Computed values

When CdCuF3 (P2/m) is calculated with PET-MAD-S 1.6 (machine-learned potential), the softest optical mode frequency at q = 0 (negative if unstable) is 40.31 cm-1. We ran rev-vdW-DF2 on trigonal ordered GeS0.8Se1.2 (P-3m1) and found that its D(E) averaged from about 0.4 eV below to about 0.4 eV above EF is 0.255 states/eV per atom. When hexagonal ordered Ge1.5Si1.5N4 (P-6) is calculated with DFT-PBE, the electron band mass is 0.36 m_e. We ran DFT-PBEsol on rhombohedral BAlPBi (R3m) (at 4 gigapascals) and found that its average volume per atom is 18.0 Å^3/atom. When tetragonal InAlO3 (I4/mcm) is calculated with DFT-r2SCAN, the calculated VBM–CBM gap is 1.38 eV. We ran rev-vdW-DF2 on hexagonal WMoP2I2 (P-6m2) and found that its ΔEf is 0.17 eV/atom. When Ga6N5P (P3m1) is calculated with GFN1-xTB (tight binding), the softest optical mode frequency at q = 0 (negative if unstable) is 43.28 cm-1. When BaSrHf2O6 (P4/mmm) is calculated with DFT-PBE, the average volume per atom is 14.5 Å^3/atom. When rhombohedral ordered Cd0.5Hg0.5S (R3m) is calculated with DFT-r2SCAN, the a-axis length is 4.184 Å, the unit-cell edge length c is 20.43 Å, the ρ_calc is 6.066 g/cm^3, the ⟨dNN⟩ is 2.555 Å, the smallest first-neighbour distance of sulfur is 2.550 Å and the distance from sulfur to the furthest atom in its first coordination sphere is 2.570 Å. When InSbSeTe2 (Cm) is calculated with DFT-r2SCAN, the electron band mass is 0.22 m_e. We ran HSE06@PBE on MgCd2S3 (I-4m2) and found that its calculated minimum direct band gap is 2.566 eV. We ran DFT-PBEsol on rhombohedral LaSb2FeO6 (R3) (at 7.5 gigapascals) and found that its ΔV/V0 is -10.72 %. We ran PET-OMat-S (machine-learned potential) on rhombohedral ordered PbTe0.5S0.5 (R-3m) ((0001) plane strained biaxially by +3%) and found that its softest optical mode frequency at q = 0 (negative if unstable) is -47.31 cm-1. We ran PBE+U on triclinic Sr4Mn2Fe7O17 (P1) and found that its ΔEf is -2.12 eV/atom. When hexagonal VReSe4 (P-6m2) (fixed MoReSe4 cell) is calculated with PBE+D3(BJ), the D(E) averaged from about 0.2 eV below to about 0.2 eV above EF is 0.804 states/eV per atom, the DOS spin polarization near EF is -6.82 % and the maximum local spin moment is 0.631 μ_B. When trigonal AlInGa2O6 (P-3m1) is calculated with DFT-PBEsol, the ΔEf is -2.06 eV/atom. We ran DFT-PBEsol on orthorhombic TiIrNi2Si8 (Cmmm) and found that its D(E) averaged from about 0.4 eV below to about 0.4 eV above EF is 0.332 states/eV per atom. We ran rSCAN on monoclinic InGaSeTe (C2) (remark: doubtful: it includes the strain energy of another functional's geometry) and found that its ΔEf is -0.41 eV/atom. We ran r2SCAN+D3(BJ) on hexagonal InB5N6 (P-62m) (remark: doubtful) and found that its directional harmonic mean hole mass ⟨1/mh*⟩⁻¹ is 0.747 m_e. We ran DFT-PBEsol on RuWO5 (I4mm) (at 6 GPa) and found that its average volume per atom is 15.9 Å^3/atom. When orthorhombic Fe2PtCo (Pmm2) is calculated with PET-OMat-S (machine-learned potential), the VRH shear modulus G is 68.90 GPa, the VRH Young's modulus is 177.1 GPa, the Hill-averaged Poisson ratio is 0.285, the longitudinal sound velocity vl (polycrystalline) is 4.377 km s⁻¹, the aggregate shear-wave velocity VS is 2.398 km s⁻¹ and the elastic Debye temperature θD is 341.5 K. When orthorhombic ordered Ta0.25Nb0.75Bi (Pmm2) (-1% uniaxial deformation along [001]) is calculated with DFT-PBE, the D(E) averaged from about 0.2 eV below to about 0.2 eV above EF is 0.300 states/eV per atom, the strain-induced change in total energy is 0.619 meV/atom and the tension-positive uniaxial stress is -0.828 GPa. We ran PET-OMat-S (machine-learned potential) on InTiAs2 (P3m1) and found that its average volume per atom is 27.1 Å^3/atom. We ran GW (G0W0@PBE) on trigonal GaAlSeS (P3m1) ((0001) plane strained biaxially by +1.2%) and found that its calculated minimum direct band gap is 2.465 eV. We ran DFT (LDA) on rhombohedral AlMoC2 (R-3m) (at 9 gigapascals) and found that its D(E) averaged from about 0.2 eV below to about 0.2 eV above EF is 0.351 states/eV per atom and its Fermi-surface average of vF is 5.120 10⁵ m/s. We ran DFT-PBEsol on rhombohedral HfTaCN (R3m) and found that its average volume per atom is 11.2 Å^3/atom. We ran DFT-PBE on trigonal K2NaCl3 (P-3m1) (17% unlike-species pairs, P3m1 ordering) and found that its average volume per atom is 29.1 Å^3/atom. When a sheet of Hf2ZrTi2S10 (in-plane uniaxial ε = -0.5%, ⊥ shortest lattice translation) is calculated with SevenNet-l3i5 (machine-learned potential), the strain-induced change in total energy is 0.187 meV/atom and the 2D uniaxial stress σ (positive in tension) is -0.327 N/m. When orthorhombic Al3NPAs (Imm2) is calculated with DFT-PBEsol, the softest optical mode frequency at q = 0 (negative if unstable) is 95.87 cm-1. We ran PBE0@PBE on trigonal ordered In0.25Ga0.75N (P3m1) and found that its calculated minimum direct band gap is 2.081 eV. As measured, In0.25Ga0.75N (alloy, wurtzite, P63mc) has a band gap of 2.71 eV (film, spectroscopic ellipsometry). We ran r2SCAN+SOC on tetragonal YInF6 (P4/mmm) ((110) plane strained biaxially by +1.5%) and found that its calculated minimum direct band gap is 5.664 eV. When monoclinic ordered Hf0.4Ti0.6N (C2/m) ((001) plane strained biaxially by +2%) is calculated with PET-MAD-S 1.6 (machine-learned potential), the average volume per atom is 10.8 Å^3/atom.